{"compound": "scheelite-type ScVO4", "space_group": "I41/a, #88", "system": "+1.5% biaxial strain in the (001) plane, other dimensions held", "method": "evGW0@r²SCAN", "computed band gap [eV]": 4.54, "experiment": "unstrained ScVO4 (I41/amd): optical gap 3.49 eV (77 K, lowest band of the luminescence excitation spectrum)"}
{"compound": "NaAg2BiBr6", "space_group": "R3", "method": "HSE06", "computed band gap [eV]": 3.45}
{"compound": "cesium bismuth selenide CsBiSe2", "space_group": "R3m, #160", "method": "PBEsol0", "computed band gap [eV]": 2.13}
{"compound": "In2Ga2S3Se", "space_group": "P3m1, #156", "system": "at 3 GPa", "method": "r²SCAN50", "computed band gap [eV]": 3.90}
{"compound": "WMoRuNi", "space_group": "Pmm2", "method": "SG4", "computed band gap [eV]": 0.00}
{"compound": "MgGeSb2", "space_group": "I-42d", "method": "AM05", "computed band gap [eV]": 0.27}
{"compound": "rhombohedral graphite (C)", "space_group": "R-3m", "system": "at 3 GPa", "method": "GFN1-xTB (tight binding)", "computed band gap [eV]": 0.00, "experiment": "C (diamond, Fd-3m) at ambient pressure: band gap 5.5 eV (bulk)"}
{"compound": "LaTaAs", "space_group": "P4/nmm", "system": "on the lattice of LaZrAs", "method": "SCAN", "computed band gap [eV]": 0.00}
{"compound": "Ti-W-Zn compound TiWZn4", "space_group": "P4/mmm, #123", "method": "PBEsol", "computed band gap [eV]": 0.00}
{"compound": "zinc sulfide ZnS", "space_group": "P3m1, #156", "system": "+3.6% shear strain between [0001] and [1-100]", "method": "PBEsol", "computed band gap [eV]": 2.06, "experiment": "unstrained ZnS (β, F-43m): band gap 3.6 eV (0 K)"}
{"compound": "Cu2CdSnSTe3", "space_group": "Cm, #8", "method": "HISS+SOC", "computed band gap [eV]": 1.05}
{"compound": "zinc gallium telluride ZnGa2Te4", "space_group": "P-42m, #111", "method": "v2-sregTM", "computed band gap [eV]": 0.95, "experiment": "ZnGa2Te4 (phase not stated): band gap 1.35 eV (298 K, structure uncertain)"}
{"compound": "Hg4Br5ClI2", "space_group": "Fmm2, #42", "method": "PBEsol+D3(BJ)", "computed band gap [eV]": 0.95}
{"compound": "Ga3AlP2As2", "space_group": "Fmm2", "method": "WC", "computed band gap [eV]": 1.22}
{"compound": "beryllium nitride Be3N2", "space_group": "P63/mmc, #194", "system": "+2.4% biaxial strain in the (0001) plane, other dimensions held", "method": "PBEsol", "computed band gap [eV]": 3.30, "experiment": "Be3N2 (Ia-3): band gap 3.8 eV (film, ellipsometry)"}
{"compound": "indium sulfide In2S3", "space_group": "C2/m, #12", "method": "WC", "computed band gap [eV]": 0.97, "experiment": "In2S3 (I41/amd): band gap 2.12 eV (powder, optical characterisation)"}